Calculated properties

| crystal | symmetry | method | volume [Å³/atom] | expt. |
|---|---|---|---|---|
| LuRh3B | Pm-3m, no. 221 | PET-OMat-S (machine-learned potential) | 14.4 | volume 13.99 Å³/atom (diffraction) |